First-principles data

Crystal & Symmetry & System & lab value & Functional & Remark & Result \\
\hline
Sc$_{2}$ZrNiAu$_{2}$Al$_{3}$(010) slab & Amm2 & 12.5 Å thick & - & HSE06 & doubtful: it includes the strain energy of another functional's geometry & specific surface energy 1.8 J m-2 \\
TiTaCo2Al4 & P4mm & - & - & PBEsol & - & E$_{form}$ -0.3 eV atom⁻¹ \\
SrTa2O6 & C2/m & - & SrTa2O6 (Pnma): volume 13.12 Å³/atom (diffraction) & r2SCAN & - & atomic volume 15 Å³ per atom \\
SrPtAuSn$_{2}$(100) slab & P4/nmm & 9.4 Å thick & - & r2SCAN & - & mean nearest-neighbour (NN) spacing 2.798 Å; extent of the slab's atomic coordinates along the surface normal 7.986 Å; minimum interatomic distance 2.610 Å \\
Cs$_{3}$Ag$_{3}$AsP & R3m & - & - & PBEsol+D3(BJ) & doubtful: it includes the strain energy of another functional's geometry & formation energy referenced to the R-3m phases of Cs$_{3}$Ag$_{3}$P$_{2}$ and Cs$_{3}$Ag$_{3}$As$_{2}$ 1.849 meV/atom \\
Li$_{4}$Mg$_{4}$BiAs$_{3}$ & P-43m & - & - & PBEsol & - & electron effective mass m* 0.17 m_0 \\
Fe$_{4}$PtPd & F-43m & - & - & PBEsol+DMFT & - & long-time d-shell moment in the paramagnet (maximum over sites) 1.993 Bohr magnetons; largest instantaneous d-shell moment m$_{inst}$ 2.454 Bohr magnetons \\
Co$_{3}$PtPd$_{2}$(100) slab & C2/m & 5.5 Å thick & - & HSE12s & - & D(E) averaged from about 0.2 eV below to about 0.2 eV above E$_{F}$ 0.351 states/eV per atom; spin polarization around the Fermi energy -10.23 %; largest single-site spin moment (m$_{max}$) 2.639 Bohr magnetons \\
Hf$_{6}$ReW$_{2}$Pt$_{3}$ & Cmmm & - & - & PET-OMat-S (machine-learned potential) & - & E$_{form}$ -0.6 eV atom⁻¹ \\
Ta$_{4}$Co$_{3}$ & P6/mmm & neutral tantalum vacancy (15-fold site), in the cobalt-rich limit, using a cell of 28 atoms & - & r2SCAN & - & E$_{form}$ 3.6 eV \\
Sr$_{2}$Cu$_{2}$HfSe$_{5}$ & C2/m & - & - & optPBE-vdW & doubtful: the gap is so narrow that the bands may be crossed or inverted & calculated smallest direct gap 0.309 eV \\
V$_{12}$Al$_{3}$Sn & Fm-3 & - & - & SevenNet-l3i5 (machine-learned potential) & - & atomic volume 14 Å³ per atom \\
MgNbCo2 & Fm-3m & - & - & HISS & - & magnetic moment 0.6 μB per atom \\
Nb$_{3}$TeCl$_{7}$ & - & sheet & - & r2SCAN & - & a 6.935 Å; vertical distance between the top and bottom atoms 3.706 Å \\
SrNiF$_{4}$ & - & (010) film, about 7 Å thick, orientation given in the ordered crystal's axes, with chlorine in place of the outermost fluorine & - & vdW-DF-cx & - & magnetic moment 0.3 μB per atom \\
Ti$_{3}$Co$_{2}$Ga$_{3}$ & P31m & neutral gallium on the titanium site, vs. pure elements, 24 atoms/cell & - & HSE06 & doubtful: it includes the strain energy of another functional's geometry & E$_{form}$ 1.5 eV \\